DFT results

* KBa4PbGe2 (I4/mcm): r2SCAN cell volume per atom 41.0 Å³ per atom
* MnThO3 (Pnma): r2SCAN+U cell volume per atom 13.2 Å³ per atom
* intermetallic CsBi2 (P-3m1, no. 164), spin polarization neglected: r2SCAN cell volume per atom 47.4 Å³ per atom
* Ba3Er4O9 (barium erbium oxide) (R32, no. 155): r2SCAN cell volume per atom 16.5 Å³ per atom; vs measured: Ba3Er4O9 (R3): volume 16.76 Å³/atom (diffraction)
* intermetallic SrCaSn (P-62m, no. 189): r2SCAN cell volume per atom 35.1 Å³ per atom; vs measured: SrCaSn (Pnma): volume 35.12 Å³/atom (diffraction)
* gallium monosulfide (R3m, no. 160): r2SCAN cell volume per atom 22.6 Å³ per atom; vs measured: GaS (P63/mmc): volume 21.57 Å³/atom (diffraction)
* Cu2ScAlS4 (I-4): r2SCAN cell volume per atom 19.6 Å³ per atom
* Na2AlBO4 (I-4, no. 82): r2SCAN cell volume per atom 10.3 Å³ per atom